C2H10Cl2N2O (P21/c): calculated and measured properties

Volume: calculated: r2SCAN+rVV10 9.12 Å³/atom | expt.: 9.26 Å³/atom (150 K, diffraction)